With HSE06@PBE, we obtain for Mg2CdCaTe4 (Cm) a computed direct gap Eg,dir of 2.485 eV.
With GGA-PBE, we obtain for In2Ga3AlN6 (Cm) (+2.4% (100) biaxial strain) a computed direct gap Eg,dir of 0.896 eV.
With r²SCAN, we obtain for Y6ScInN8 (C2/m) a computed direct gap Eg,dir of 1.112 eV.
With HSE06@PBE, we obtain for a sheet of In6Se5S (+2.4% biaxial strain in its plane) a computed direct gap Eg,dir of 2.056 eV.
With HSE06@PBE, we obtain for Ga2AlN3 (P3m1) (-0.8% (10-10) biaxial strain) a computed direct gap Eg,dir of 3.756 eV. Experiment gives Ga2AlN3 (alloy, P63mc) a band gap of 4.09 eV (film, photoluminescence peak).
Calculations on Na2FCl (P4/mmm) with GGA-PBE yield a computed direct gap Eg,dir of 5.327 eV.
With optB88-vdW, we obtain for Ti2Pt2SiGe (P-4m2) (+1.6% equibiaxial strain in (001), other strain components zero) a computed direct gap Eg,dir of 0.925 eV.
Calculations on TlLuTe2 (R-3m) with GGA-PBEsol yield a computed direct gap Eg,dir of 1.347 eV.
Calculations on In2AlGaO6 (Cm) (-0.8% (001) biaxial strain) with HSE06@PBE yield a computed direct gap Eg,dir of 3.452 eV.
With LAK, we obtain for SiC7 (P-43m) a computed direct gap Eg,dir of 3.657 eV.
Calculations on MgLaScO4 (I4mm) with GGA-PBE yield a computed direct gap Eg,dir of 2.933 eV.
Calculations on MgZnSi2O6 (R3) with GGA-PBEsol yield a computed direct gap Eg,dir of 4.696 eV.
With rev-vdW-DF2, we obtain for PbGeO2 (Cmc2_1) a computed direct gap Eg,dir of 1.782 eV.
Calculations on Ba2HfTiO6 (Fm-3m) with LAK yield a computed direct gap Eg,dir of 2.928 eV.
With GGA-PBE, we obtain for TiSiC2 (P3m1) ([0001] axis strained uniaxially by -2%) a computed direct gap Eg,dir of 1.397 eV.
Calculations on hexagonal yttrium orthoaluminate (P6_3/mmc) with PW91 yield a computed direct gap Eg,dir of 3.928 eV.